First-principles data

We ran r2SCAN+rVV10 on In(OH)3 in R-3 and found that its a is 11.274 Å and its c-axis length is 6.827 Å.
When tetragonal zirconium dioxide is calculated with RPBE, the average volume per atom is 11.9 Å³/atom. In the lab, ZrO2 (P42/nmc) shows a volume of 11.16 Å³/atom (diffraction).
When CsCl-type GdRh is calculated with DFT (PBEsol), the formation energy from the elements is -0.74 eV/atom. As measured, GdRh (Pm-3m) has a formation enthalpy of -140 kJ/mol (298 K, high temperature calorimetry).
We ran rVV10 on LaPt in Cmcm and found that its a is 4.024 Å, its unit-cell parameter b is 11.309 Å and its c-axis length is 4.631 Å. In the lab, LaPt (Cmcm) shows a = 3.974, b = 11.037, c = 4.558 Å (on the paper's own axes).
When CaV2O6 in C2/m is calculated with rev-vdW-DF2, the a is 9.984 Å, the unit-cell parameter b is 3.643 Å, the c-axis length is 7.149 Å and the angle β between lattice vectors a and c is 104.26 degrees. In the lab, CaV2O6 (C2/m) shows a = 10.063, b = 3.674, c = 7.04 Å (powder, synchrotron X-ray diffraction, on the paper's own axes).
When B1 lithium chloride is calculated with DFT (r2SCAN), the elastic tensor component C33 is 60.8 GPa, the elastic tensor component C44 is 27.4 GPa and the elastic tensor component C66 is 27.4 GPa. Measurements on LiCl (Fm-3m) find a C44 of 24.9 GPa (rock salt, single crystal).
When half-Heusler PtSnTi in F-43m (at the r2SCAN geometry) is calculated with RPA, the cohesive energy per atom is 5.39 eV/atom.
When δ-Er2S3 in P21/m (on the r2SCAN structure) is calculated with PBE0 (remark: 4f levels left out), the computed band gap is 3.00 eV. As measured, it has a band gap of 2.58 eV (monoclinic, single crystal).
We ran HSE06+D3 on Pb4FeSb6S14 in P21/c (remark: D3 may have made this false) and found that its computed band gap is 1.67 eV.
When sodium manganese trifluoride (NaMnF3) in Pnma is calculated with DFT (PBEsol), the formation energy from the elements is -2.44 eV/atom.
When L12 LuPt3 is calculated with DFT (LDA), the a is 3.992 Å. In experiments on it, a = 4.027 Å (diffraction).
We ran HSE06+D3 on LaNi12B6 in Cmc21 and found that its a is 9.389 Å, its unit-cell parameter b is 7.258 Å and its c-axis length is 10.858 Å. Measurements on it find a = 9.598, b = 7.414, c = 11.075 Å (diffraction, on the paper's own axes).